Relaxed structures from a DFT study of Au on Dy's site in Dy2O3 (Ia-3)

They can include metastable forms and reference structures, such as a clean host or a free molecule. Learned potentials proposed many of the starting structures, and made any amorphous part.

A periodic cell (AuDy31O48), relaxed in r2SCAN:
80
Lattice="0 0 -10.5989 0 10.5989 0 10.5989 0 0" pbc="T T T"
Dy 7.996 2.26 -10.583
Dy 7.924 7.57 -10.584
O 3.833 1.382 -9.553
O 6.835 3.897 -9.566
O 1.482 6.72 -9.554
O 9.675 1.31 -9.29
O 8.804 8.999 -9.281
O 1.055 3.805 -9.235
O 6.319 6.762 -9.216
O 4.195 9.102 -9.233
O 1.224 9.656 -9.199
O 6.699 1.041 -9.102
O 3.965 4.279 -9.076
O 9.231 6.258 -9.106
Dy 5.321 2.652 -8.294
Dy 10.51 7.943 -8.308
Dy 2.982 0.037 -7.962
Dy 2.306 5.323 -7.96
Dy 7.612 5.279 -7.946
Dy 8.264 10.537 -7.917
Dy 0.044 2.629 -7.624
Dy 5.297 7.94 -7.61
O 1.39 1.041 -6.802
O 9.245 4.234 -6.801
O 3.926 6.35 -6.79
O 6.656 9.533 -6.761
O 4.258 1.479 -6.697
O 6.356 3.786 -6.663
O 1.034 6.798 -6.679
O 9.573 9.081 -6.61
O 9.134 1.378 -6.371
O 1.5 3.921 -6.368
O 3.784 9.241 -6.36
O 6.799 6.666 -6.343
Dy 2.665 2.318 -5.314
Dy 7.98 2.977 -5.3
Dy 0.01 5.296 -5.3
Dy 5.309 5.296 -5.3
Dy 2.637 7.614 -5.301
Dy 7.953 8.274 -5.285
Dy 0.01 10.595 -5.3
Dy 5.308 10.596 -5.3
O 3.819 3.926 -4.257
O 6.834 1.351 -4.239
O 9.118 6.671 -4.233
O 1.485 9.213 -4.228
O 1.046 1.512 -3.989
O 9.582 3.795 -3.921
O 4.262 6.805 -3.936
O 6.36 9.114 -3.902
O 3.962 1.06 -3.837
O 6.692 4.241 -3.81
O 1.374 6.359 -3.798
O 9.228 9.551 -3.797
Dy 5.321 2.652 -2.989
Dy 10.575 7.963 -2.976
Dy 2.353 0.054 -2.684
Dy 3.006 5.311 -2.655
Dy 8.312 5.271 -2.641
Dy 7.636 10.555 -2.635
Dy 0.103 2.649 -2.292
Dy 5.297 7.94 -2.306
O 1.387 4.33 -1.497
O 6.653 6.312 -1.524
O 3.918 9.55 -1.498
O 9.389 0.934 -1.395
O 6.421 1.49 -1.367
O 4.299 3.829 -1.383
O 9.562 6.787 -1.366
O 1.81 1.591 -1.317
O 0.94 9.281 -1.311
O 9.132 3.872 -1.048
O 3.783 6.695 -1.033
O 6.784 9.21 -1.045
Au 0.014 0.001 -0.001
Dy 2.693 3.022 -0.016
Dy 0.009 5.295 -0.002
Dy 5.309 5.296 0
Dy 2.622 8.331 -0.016
Dy 5.309 10.595 -0.001

A periodic cell (AuDy31O48, charge +2), relaxed in r2SCAN with forces of up to 0.16 eV/Å left:
80
Lattice="0 0 -10.5989 0 10.5989 0 10.5989 0 0" pbc="T T T"
Dy 7.928 2.294 -10.581
Dy 5.29 5.302 -10.597
Dy 10.588 5.3 -10.597
Dy 2.654 3 -10.544
O 9.232 9.322 -9.714
O 3.821 1.384 -9.554
O 6.804 3.924 -9.556
O 1.488 6.714 -9.551
O 9.704 1.357 -9.32
O 1.033 3.832 -9.216
O 6.34 6.82 -9.241
O 4.176 9.109 -9.228
O 1.267 9.714 -9.241
O 6.703 1.047 -9.102
O 3.911 4.251 -9.102
O 9.219 6.415 -9.105
Dy 5.311 2.663 -8.283
Dy 0.006 7.938 -8.308
Dy 2.986 0.056 -7.935
Dy 2.306 5.322 -7.936
Dy 7.603 5.319 -7.947
Dy 8.299 10.583 -7.936
Dy 0.042 2.663 -7.604
Dy 5.269 7.949 -7.612
O 1.37 1.045 -6.768
O 9.232 4.251 -6.815
O 3.91 6.356 -6.784
O 6.666 9.557 -6.815
O 4.239 1.496 -6.678
O 6.344 3.815 -6.678
O 1.033 6.815 -6.675
O 9.542 9.102 -6.71
O 9.098 1.37 -6.412
O 6.776 6.68 -6.354
O 1.486 3.921 -6.349
O 3.772 9.244 -6.348
Dy 5.29 0 -5.298
Dy 10.589 0 -5.3
Dy 2.652 2.317 -5.277
Dy 7.937 2.987 -5.318
Dy 5.29 5.302 -5.299
Dy 10.59 5.301 -5.299
Dy 2.642 7.614 -5.28
Dy 7.926 8.285 -5.319
O 6.807 1.358 -4.248
O 3.804 3.923 -4.244
O 9.093 6.679 -4.249
O 1.482 9.231 -4.184
O 1.037 1.5 -3.887
O 9.546 3.786 -3.922
O 4.235 6.786 -3.92
O 6.338 9.104 -3.92
O 3.914 1.044 -3.784
O 6.668 4.246 -3.814
O 1.346 6.35 -3.781
O 9.208 9.557 -3.831
Dy 5.307 2.653 -2.985
Dy 10.534 7.938 -2.996
Dy 2.28 0.02 -2.661
Dy 2.976 5.282 -2.651
Dy 8.271 5.28 -2.66
Dy 7.593 10.545 -2.662
Dy 10.573 2.663 -2.29
Dy 5.268 7.94 -2.316
O 1.359 4.189 -1.489
O 6.668 6.352 -1.495
O 3.878 9.555 -1.497
O 9.312 0.892 -1.363
O 6.404 1.493 -1.368
O 4.241 3.785 -1.356
O 9.547 6.77 -1.381
O 0.878 9.241 -1.279
O 9.092 3.89 -1.045
O 3.775 6.677 -1.041
O 6.759 9.22 -1.041
O 1.351 1.283 -0.884
Dy 7.928 7.604 -0.054
Dy 5.288 0.003 0
Au 10.591 0.002 0
Dy 2.654 8.309 -0.015

A periodic cell (AuDy31O48, charge -2), relaxed in r2SCAN with forces of up to 0.20 eV/Å left:
80
Lattice="0 0 -10.5989 0 10.5989 0 10.5989 0 0" pbc="T T T"
Dy 2.657 3.023 -10.579
Dy 7.944 7.606 -10.59
Dy 2.646 8.248 -10.591
Au 1.149 0.245 -10.26
O 3.864 1.417 -9.555
O 6.781 3.913 -9.574
O 1.478 6.656 -9.548
O 8.876 9.056 -9.335
O 1.059 3.824 -9.22
O 6.322 6.769 -9.232
O 4.271 9.119 -9.212
O 6.644 1.022 -9.113
O 9.371 1.67 -9.11
O 3.936 4.274 -9.1
O 9.204 6.25 -9.128
O 1.385 9.399 -8.856
Dy 5.325 2.641 -8.309
Dy 10.492 7.926 -8.278
Dy 8.304 0.024 -7.993
Dy 2.294 5.303 -7.951
Dy 7.6 5.263 -7.967
Dy 3.026 0.028 -7.938
Dy 10.592 2.624 -7.633
Dy 5.323 7.961 -7.615
O 1.392 1.048 -6.782
O 9.22 4.248 -6.793
O 3.934 6.347 -6.808
O 6.668 9.565 -6.783
O 4.267 1.504 -6.664
O 6.344 3.795 -6.664
O 1.026 6.774 -6.677
O 9.56 9.095 -6.62
O 6.798 6.661 -6.356
O 9.126 1.379 -6.283
O 1.512 3.934 -6.332
O 3.816 9.219 -6.345
Dy 2.635 2.296 -5.291
Dy 7.958 2.981 -5.29
Dy 5.298 5.294 -5.303
Dy 10.591 5.286 -5.316
Dy 2.637 7.598 -5.328
Dy 7.949 8.296 -5.303
Dy 5.301 10.59 -5.298
Dy 10.593 10.597 -5.3
O 6.769 1.372 -4.27
O 3.794 3.93 -4.255
O 9.078 6.646 -4.283
O 1.494 9.214 -4.323
O 1.046 1.485 -3.938
O 9.548 3.818 -3.94
O 4.248 6.797 -3.94
O 6.325 9.082 -3.948
O 3.912 1.019 -3.808
O 6.657 4.246 -3.802
O 1.373 6.317 -3.839
O 9.22 9.536 -3.799
Dy 5.279 2.628 -2.995
Dy 0.005 7.928 -3.009
Dy 7.612 0.015 -2.65
Dy 8.284 5.302 -2.653
Dy 2.986 5.314 -2.648
Dy 2.298 10.518 -2.649
Dy 10.571 2.646 -2.332
Dy 5.304 7.953 -2.314
O 9.077 1.255 -1.716
O 1.387 4.29 -1.489
O 6.649 6.323 -1.524
O 1.272 8.826 -1.541
O 3.973 9.555 -1.512
O 6.271 1.474 -1.387
O 4.252 3.813 -1.382
O 9.537 6.798 -1.391
O 1.581 1.486 -1.198
O 6.801 9.211 -1.062
O 9.1 3.974 -1.045
O 3.818 6.666 -1.035
Dy 7.993 2.282 -0.041
Dy -0.001 5.304 -0.017
Dy 5.312 5.287 -0.014
Dy 5.307 10.591 -0.008

A periodic cell (AuDy31O48, charge -1, atomic moments summing to 1 μB), relaxed in r2SCAN:
80
Lattice="0 0 -10.5989 0 10.5989 0 10.5989 0 0" pbc="T T T"
Dy 7.936 7.579 -10.585
O 3.823 1.38 -9.55
O 6.819 3.906 -9.564
O 1.492 6.686 -9.557
O 8.821 9.017 -9.291
O 9.562 1.452 -9.219
O 1.059 3.803 -9.228
O 6.326 6.765 -9.218
O 4.245 9.106 -9.227
O 6.677 1.04 -9.103
O 3.96 4.276 -9.079
O 9.229 6.262 -9.109
O 1.333 9.549 -9.094
Dy 5.315 2.647 -8.295
Dy 10.538 7.962 -8.307
Dy 2.98 0.013 -7.966
Dy 2.305 5.313 -7.959
Dy 7.613 5.279 -7.952
Dy 8.28 10.574 -7.937
Dy 0.019 2.629 -7.623
Dy 5.31 7.949 -7.61
O 1.387 1.047 -6.802
O 9.238 4.241 -6.792
O 3.933 6.346 -6.796
O 6.666 9.546 -6.767
O 4.264 1.49 -6.683
O 6.355 3.788 -6.662
O 1.036 6.793 -6.68
O 9.575 9.089 -6.617
O 1.508 3.929 -6.352
O 3.8 9.232 -6.354
O 9.128 1.38 -6.331
O 6.803 6.665 -6.344
Dy 2.658 2.308 -5.31
Dy 7.977 2.982 -5.29
Dy 0.009 5.296 -5.3
Dy 5.309 5.296 -5.3
Dy 2.641 7.609 -5.31
Dy 7.96 8.283 -5.289
Dy 0.009 10.595 -5.3
Dy 5.309 10.595 -5.3
O 3.815 3.927 -4.257
O 1.49 9.212 -4.268
O 6.818 1.36 -4.245
O 9.11 6.663 -4.247
O 1.042 1.502 -3.982
O 9.582 3.799 -3.919
O 4.263 6.804 -3.938
O 6.353 9.102 -3.917
O 3.951 1.046 -3.832
O 6.684 4.245 -3.804
O 1.38 6.351 -3.807
O 9.231 9.545 -3.798
Dy 5.307 2.643 -2.99
Dy 0 7.963 -2.976
Dy 2.338 0.019 -2.662
Dy 3.004 5.312 -2.648
Dy 8.313 5.279 -2.64
Dy 7.638 10.579 -2.634
Dy 0.08 2.631 -2.292
Dy 5.303 7.945 -2.305
O 9.283 1.043 -1.506
O 1.389 4.33 -1.49
O 6.657 6.316 -1.52
O 3.941 9.552 -1.497
O 6.373 1.486 -1.372
O 4.292 3.827 -1.382
O 9.558 6.789 -1.372
O 1.055 9.14 -1.38
O 1.796 1.574 -1.308
O 9.126 3.906 -1.043
O 3.798 6.686 -1.036
O 6.794 9.211 -1.049
Dy 7.996 2.271 0.001
Dy 2.682 3.013 -0.015
Dy 0.009 5.296 0
Dy 5.308 5.296 0
Dy 2.622 8.321 -0.001
Au 0.009 10.596 0
Dy 5.309 10.595 0

A periodic cell (AuDy31O48, charge +1, atomic moments summing to 0.9 μB), relaxed in r2SCAN:
80
Lattice="0 0 -10.5989 0 10.5989 0 10.5989 0 0" pbc="T T T"
Dy 7.931 2.309 -10.565
Dy 2.646 2.985 -10.554
O 9.218 9.342 -9.684
O 3.815 1.381 -9.559
O 1.497 6.701 -9.556
O 6.794 3.935 -9.548
O 1.297 9.687 -9.255
O 9.518 1.555 -9.183
O 1.044 3.828 -9.218
O 6.352 6.819 -9.245
O 4.205 9.116 -9.227
O 6.664 1.045 -9.093
O 3.912 4.25 -9.112
O 9.23 6.409 -9.11
Dy 5.301 2.659 -8.283
Dy 0.016 7.962 -8.327
Dy 2.984 0.044 -7.956
Dy 8.309 0.025 -7.945
Dy 2.308 5.315 -7.943
Dy 7.609 5.319 -7.948
Dy 0.02 2.667 -7.595
Dy 5.287 7.959 -7.618
O 1.372 1.044 -6.78
O 9.23 4.263 -6.801
O 3.926 6.351 -6.799
O 6.673 9.562 -6.81
O 4.241 1.494 -6.679
O 6.349 3.812 -6.676
O 1.037 6.819 -6.687
O 9.552 9.111 -6.718
O 6.785 6.68 -6.355
O 3.787 9.239 -6.358
O 9.102 1.373 -6.349
O 1.507 3.937 -6.335
Dy 5.298 -0.001 -5.302
Dy 10.597 0 -5.302
Dy 2.651 2.307 -5.28
Dy 7.945 2.99 -5.303
Dy 5.298 5.299 -5.303
Dy 10.597 5.299 -5.302
Dy 2.652 7.608 -5.3
Dy 7.946 8.291 -5.325
O 9.089 6.662 -4.268
O 1.494 9.225 -4.255
O 6.809 1.359 -4.246
O 3.811 3.918 -4.248
O 1.044 1.488 -3.885
O 9.56 3.779 -3.917
O 4.248 6.785 -3.928
O 6.356 9.104 -3.925
O 3.923 1.037 -3.794
O 6.67 4.248 -3.805
O 1.367 6.335 -3.803
O 9.224 9.553 -3.824
Dy 5.31 2.64 -2.986
Dy 10.577 7.931 -3.009
Dy 2.986 5.279 -2.656
Dy 8.289 5.282 -2.661
Dy 2.287 10.572 -2.659
Dy 7.613 10.556 -2.649
Dy 10.579 2.636 -2.277
Dy 5.294 7.939 -2.321
O 1.367 4.188 -1.495
O 6.684 6.349 -1.492
O 3.932 9.554 -1.511
O 6.391 1.483 -1.376
O 4.244 3.779 -1.359
O 9.552 6.77 -1.386
O 1.079 9.043 -1.421
O 9.3 0.91 -1.347
O 3.802 6.663 -1.056
O 9.099 3.898 -1.047
O 6.782 9.217 -1.046
O 1.379 1.256 -0.92
Au 0 0 -0.001
Dy 5.298 -0.001 -0.002
Dy 5.298 5.299 -0.003
Dy 10.598 5.299 -0.003
Dy 7.949 7.614 -0.048
Dy 2.666 8.289 -0.039

A periodic cell (AuDy31O48, charge -4), relaxed in r2SCAN:
80
Lattice="0 0 -10.5989 0 10.5989 0 10.5989 0 0" pbc="T T T"
Dy 2.595 2.934 -10.566
Dy 5.264 5.304 -10.597
Dy 7.947 7.619 -10.583
Dy 2.592 8.295 -10.54
Au 0.706 0.691 -9.907
O 3.899 1.41 -9.587
O 6.731 3.926 -9.607
O 1.472 6.589 -9.627
O 8.925 9.105 -9.379
O 4.358 9.121 -9.252
O 1.02 3.886 -9.186
O 6.338 6.767 -9.222
O 6.602 0.969 -9.136
O 3.924 4.261 -9.082
O 9.182 6.26 -9.127
O 9.023 1.994 -8.917
O 1.697 9.006 -8.596
Dy 5.317 2.62 -8.329
Dy 10.525 7.931 -8.274
Dy 2.947 0.029 -8.014
Dy 8.308 0.055 -8.017
Dy 7.611 5.226 -7.976
Dy 2.277 5.304 -7.977
Dy 0.04 2.58 -7.663
Dy 5.324 7.978 -7.625
O 3.94 6.34 -6.823
O 6.707 9.563 -6.808
O 1.422 1.009 -6.71
O 4.274 1.513 -6.684
O 6.355 3.773 -6.666
O 9.224 4.266 -6.747
O 0.999 6.716 -6.67
O 9.545 9.069 -6.635
O 6.803 6.641 -6.357
O 9.132 1.343 -6.253
O 1.523 3.911 -6.336
O 3.861 9.21 -6.327
Dy 2.631 7.597 -5.37
Dy 2.632 2.266 -5.292
Dy 7.991 2.969 -5.284
Dy 0.01 5.251 -5.29
Dy 5.291 5.279 -5.317
Dy 7.958 8.274 -5.31
Dy 0.004 10.563 -5.312
Dy 5.317 10.595 -5.346
O 6.778 1.373 -4.271
O 3.786 3.929 -4.254
O 9.09 6.631 -4.273
O 1.48 9.17 -4.338
O 0.98 1.461 -4.008
O 4.25 6.791 -3.955
O 6.335 9.076 -3.963
O 3.939 0.987 -3.882
O 9.576 3.787 -3.901
O 6.653 4.237 -3.804
O 1.385 6.325 -3.83
O 9.219 9.503 -3.795
Dy 5.236 2.618 -2.996
Dy 0.027 7.936 -2.977
Dy 7.631 0.015 -2.66
Dy 2.337 10.514 -2.666
Dy 2.982 5.312 -2.617
Dy 8.287 5.284 -2.648
Dy 0.071 2.579 -2.301
Dy 5.297 7.945 -2.321
O 9.12 1.218 -1.683
O 2.019 1.687 -1.592
O 1.355 4.344 -1.476
O 6.644 6.321 -1.519
O 1.232 8.913 -1.491
O 3.974 9.533 -1.526
O 6.271 1.469 -1.426
O 4.281 3.851 -1.385
O 9.515 6.801 -1.39
O 9.083 3.959 -1.062
O 6.811 9.206 -1.094
O 3.802 6.693 -1.031
Dy 7.943 2.322 -0.083
Dy 10.575 5.285 -0.005
Dy 5.296 10.591 -0.033

A periodic cell (AuDy31O48, charge -3, atomic moments summing to 0.7 μB), relaxed in r2SCAN:
80
Lattice="0 0 -10.5989 0 10.5989 0 10.5989 0 0" pbc="T T T"
Dy 2.621 2.962 -10.574
Dy 7.948 7.609 -10.592
Dy 2.608 8.291 -10.572
Au 0.664 0.65 -9.945
O 3.877 1.398 -9.567
O 6.765 3.92 -9.588
O 1.484 6.617 -9.591
O 8.907 9.085 -9.368
O 1.041 3.864 -9.198
O 6.332 6.764 -9.227
O 4.325 9.119 -9.233
O 6.631 1.005 -9.125
O 9.232 1.791 -9.057
O 3.935 4.26 -9.084
O 9.197 6.264 -9.129
O 1.553 9.217 -8.801
Dy 5.32 2.628 -8.317
Dy 10.53 7.94 -8.29
Dy 2.975 0.022 -7.987
Dy 8.303 0.023 -8
Dy 2.292 5.307 -7.968
Dy 7.61 5.25 -7.972
Dy 0.035 2.609 -7.633
Dy 5.32 7.966 -7.621
O 9.229 4.25 -6.778
O 3.941 6.341 -6.811
O 6.688 9.558 -6.796
O 1.411 1.029 -6.732
O 4.274 1.512 -6.673
O 6.356 3.783 -6.667
O 1.021 6.752 -6.676
O 9.554 9.082 -6.634
O 6.804 6.65 -6.357
O 9.132 1.363 -6.284
O 1.525 3.922 -6.335
O 3.83 9.216 -6.346
Dy 2.642 2.279 -5.289
Dy 7.98 2.974 -5.288
Dy 0.005 5.269 -5.305
Dy 5.301 5.287 -5.308
Dy 2.637 7.597 -5.345
Dy 7.956 8.281 -5.305
Dy 0.002 10.578 -5.303
Dy 5.303 10.591 -5.327
O 6.777 1.368 -4.276
O 3.797 3.929 -4.253
O 9.091 6.637 -4.282
O 1.48 9.185 -4.332
O 1.018 1.472 -3.979
O 6.327 9.077 -3.959
O 9.572 3.8 -3.92
O 4.252 6.792 -3.946
O 3.933 1.008 -3.844
O 6.664 4.238 -3.804
O 1.382 6.319 -3.832
O 9.219 9.517 -3.801
Dy 5.263 2.624 -2.998
Dy 0.018 7.936 -2.986
Dy 7.622 0.005 -2.659
Dy 8.294 5.291 -2.652
Dy 2.319 10.518 -2.656
Dy 2.988 5.308 -2.629
Dy 0.036 2.596 -2.305
Dy 5.303 7.943 -2.315
O 9.099 1.226 -1.7
O 1.375 4.313 -1.477
O 6.649 6.314 -1.519
O 1.24 8.897 -1.511
O 3.975 9.542 -1.514
O 1.805 1.54 -1.38
O 6.277 1.468 -1.41
O 4.262 3.817 -1.379
O 9.53 6.795 -1.39
O 9.095 3.962 -1.054
O 6.806 9.206 -1.079
O 3.813 6.676 -1.036
Dy 7.953 2.306 -0.078
Dy 5.281 5.291 -0.004
Dy 10.59 5.293 -0.008
Dy 5.306 10.588 -0.018

A periodic cell (AuDy31O48), relaxed in r2SCAN with forces of up to 0.18 eV/Å left:
80
Lattice="0 0 -10.5989 0 10.5989 0 10.5989 0 0" pbc="T T T"
Dy 5.325 0.044 -10.587
Dy 5.28 5.326 -10.597
Dy 7.941 7.623 -10.594
Dy 2.655 8.331 -10.574
O 4.049 1.61 -9.927
O 6.774 3.935 -9.565
O 1.481 6.712 -9.551
O 9.152 9.232 -9.559
O 9.562 1.513 -9.241
O 1.019 3.829 -9.238
O 6.295 6.853 -9.229
O 6.718 1.043 -9.097
O 3.902 4.299 -9.112
O 9.201 6.344 -9.087
O 4.091 9.342 -9.031
O 1.382 9.609 -9.019
Dy 5.261 2.618 -8.379
Dy 10.587 7.925 -8.262
Dy 8.322 0 -7.951
Dy 2.289 5.299 -7.951
Dy 7.569 5.299 -7.951
Au 2.772 10.596 -7.948
Dy 10.588 2.674 -7.641
Dy 5.262 7.981 -7.524
O 1.384 0.987 -6.88
O 4.089 1.257 -6.872
O 9.202 4.254 -6.817
O 3.903 6.302 -6.792
O 6.718 9.557 -6.804
O 6.297 3.748 -6.674
O 1.018 6.769 -6.665
O 9.56 9.085 -6.661
O 1.482 3.886 -6.351
O 9.153 1.367 -6.343
O 6.775 6.664 -6.339
O 4.037 8.998 -5.989
Dy 2.656 2.269 -5.327
Dy 7.941 2.976 -5.31
Dy 5.281 5.274 -5.306
Dy 10.589 5.285 -5.293
Dy 2.654 7.563 -5.265
Dy 7.951 8.275 -5.295
Dy 0.006 10.546 -5.29
Dy 5.322 10.554 -5.317
O 3.787 3.889 -4.289
O 6.817 1.376 -4.249
O 9.104 6.665 -4.247
O 1.495 9.212 -4.218
O 1.063 1.495 -3.977
O 9.537 3.794 -3.939
O 4.263 6.737 -3.89
O 6.383 9.104 -3.916
O 3.94 1.051 -3.841
O 6.668 4.247 -3.81
O 1.344 6.321 -3.779
O 9.248 9.548 -3.807
Dy 5.306 2.646 -2.987
Dy 0.004 7.937 -2.97
Dy 2.34 0 -2.651
Dy 7.623 0.001 -2.652
Dy 2.998 5.3 -2.653
Dy 8.275 5.299 -2.652
Dy 0.004 2.661 -2.333
Dy 5.306 7.954 -2.316
O 9.25 1.049 -1.496
O 1.344 4.28 -1.525
O 6.668 6.352 -1.494
O 3.94 9.549 -1.461
O 6.387 1.497 -1.39
O 4.264 3.866 -1.415
O 9.537 6.804 -1.365
O 1.063 9.104 -1.326
O 1.495 1.387 -1.084
O 9.104 3.933 -1.057
O 6.819 9.223 -1.057
O 3.785 6.711 -1.018
Dy 0.006 0.051 -0.012
Dy 7.952 2.323 -0.009
Dy 2.654 3.037 -0.042
Dy 10.588 5.314 -0.011

A periodic cell (AuDy31O48, charge +2), relaxed in r2SCAN with forces of up to 0.15 eV/Å left:
80
Lattice="0 0 -10.5989 0 10.5989 0 10.5989 0 0" pbc="T T T"
Dy 7.956 7.633 -10.596
O 6.784 3.939 -9.56
O 1.494 6.71 -9.554
O 9.189 9.244 -9.556
O 3.57 1.323 -9.491
O 9.549 1.504 -9.236
O 1.019 3.839 -9.245
O 6.288 6.849 -9.233
O 6.656 1.063 -9.126
O 3.915 4.232 -9.123
O 9.21 6.37 -9.088
O 4.249 9.308 -9.094
O 1.557 9.627 -8.996
Dy 5.31 2.671 -8.324
Dy 0.016 7.935 -8.271
Au 3.062 0 -7.961
Dy 2.303 5.296 -7.958
Dy 7.608 5.297 -7.96
Dy 8.299 10.596 -7.959
Dy 0.017 2.657 -7.648
Dy 5.306 7.924 -7.592
O 1.575 0.964 -6.915
O 4.253 1.283 -6.827
O 9.211 4.221 -6.832
O 3.916 6.359 -6.794
O 6.656 9.531 -6.791
O 6.289 3.742 -6.683
O 1.018 6.755 -6.674
O 9.548 9.087 -6.683
O 9.193 1.347 -6.362
O 1.494 3.881 -6.363
O 6.785 6.654 -6.359
O 3.566 9.272 -6.428
Dy 2.663 2.285 -5.31
Dy 7.957 2.959 -5.323
Dy 5.29 5.293 -5.3
Dy 10.581 5.268 -5.304
Dy 2.589 7.57 -5.293
Dy 7.965 8.264 -5.305
Dy 0.028 10.526 -5.311
Dy 5.331 10.549 -5.273
O 6.781 1.334 -4.296
O 3.798 3.908 -4.277
O 9.109 6.662 -4.254
O 1.499 9.201 -4.21
O 1.064 1.495 -4.005
O 9.53 3.783 -3.951
O 3.94 1.033 -3.851
O 4.24 6.801 -3.938
O 6.351 9.085 -3.93
O 6.67 4.234 -3.828
O 1.354 6.326 -3.812
O 9.248 9.557 -3.826
Dy 5.297 2.655 -3.008
Dy 10.595 7.933 -2.971
Dy 2.986 5.296 -2.66
Dy 8.273 5.296 -2.66
Dy 2.324 10.596 -2.658
Dy 7.63 10.595 -2.659
Dy 10.595 2.659 -2.348
Dy 5.298 7.937 -2.311
O 9.247 1.036 -1.492
O 1.353 4.268 -1.509
O 6.668 6.357 -1.491
O 3.939 9.56 -1.468
O 6.352 1.509 -1.39
O 4.24 3.793 -1.381
O 9.529 6.81 -1.368
O 1.064 9.097 -1.314
O 1.498 1.393 -1.105
O 9.108 3.93 -1.066
O 3.796 6.686 -1.041
O 6.782 9.258 -1.025
Dy 5.332 0.043 -0.046
Dy 0.028 0.063 -0.007
Dy 7.964 2.328 -0.013
Dy 2.588 3.026 -0.028
Dy 5.287 5.301 -0.018
Dy 10.58 5.325 -0.016
Dy 2.661 8.308 -0.006

A periodic cell (AuDy31O48, charge +4, atomic moments summing to 1.7 μB), relaxed in r2SCAN with forces of up to 0.89 eV/Å left:
80
Lattice="0 0 -10.5989 0 10.5989 0 10.5989 0 0" pbc="T T T"
Dy 2.636 2.992 -10.597
O 3.807 1.296 -9.486
O 6.783 3.935 -9.547
O 1.47 6.803 -9.492
O 9.2 9.226 -9.538
O 9.496 1.543 -9.273
O 1.052 3.858 -9.256
O 6.328 6.823 -9.238
O 4.112 9.072 -9.22
O 6.667 1.042 -9.107
O 3.929 4.244 -9.112
O 9.212 6.329 -9.083
O 0.969 10.149 -8.469
Dy 5.339 2.701 -8.297
Dy 10.503 7.853 -8.189
Dy 8.31 0.001 -7.947
Dy 2.313 5.301 -7.949
Dy 7.595 5.299 -7.948
Au 3.789 10.597 -7.947
Dy 10.504 2.746 -7.705
Dy 5.342 7.896 -7.6
O 0.986 0.451 -7.432
O 9.212 4.269 -6.814
O 3.928 6.356 -6.783
O 6.665 9.556 -6.791
O 4.111 1.526 -6.676
O 6.328 3.771 -6.657
O 1.052 6.742 -6.64
O 9.498 9.057 -6.622
O 9.206 1.373 -6.359
O 1.471 3.797 -6.407
O 6.783 6.661 -6.351
O 3.807 9.299 -6.41
Dy 7.973 2.983 -5.295
Dy 0.003 5.268 -5.284
Dy 5.32 5.302 -5.285
Dy 2.634 7.605 -5.299
Dy 7.935 8.243 -5.277
Dy 5.366 0.016 -5.238
Dy 2.694 2.39 -5.201
Dy 10.523 10.507 -5.223
O 6.826 1.369 -4.262
O 3.811 3.928 -4.237
O 9.14 6.658 -4.246
O 1.51 9.22 -4.232
O 1.059 1.482 -4.017
O 9.563 3.796 -3.93
O 4.256 6.807 -3.944
O 6.342 9.123 -3.929
O 3.957 1.067 -3.792
O 6.689 4.249 -3.81
O 1.399 6.341 -3.808
O 9.236 9.527 -3.775
Dy 5.334 2.662 -2.964
Dy 0.011 7.922 -2.959
Dy 7.621 0.002 -2.652
Dy 2.348 -0.001 -2.647
Dy 3.011 5.299 -2.649
Dy 8.294 5.301 -2.65
Dy 0.012 2.675 -2.338
Dy 5.33 7.938 -2.337
O 9.235 1.073 -1.526
O 1.399 4.255 -1.488
O 6.688 6.355 -1.491
O 3.958 9.535 -1.505
O 6.341 1.475 -1.371
O 4.257 3.792 -1.354
O 9.561 6.805 -1.367
O 1.058 9.117 -1.279
O 1.508 1.377 -1.063
O 9.137 3.942 -1.053
O 3.811 6.671 -1.059
O 6.825 9.23 -1.04
Dy 10.519 0.091 -0.078
Dy 2.694 8.209 -0.097
Dy 5.366 10.586 -0.058
Dy 7.932 2.353 -0.022
Dy 0.003 5.332 -0.015
Dy 5.32 5.297 -0.014
Dy 7.97 7.614 0
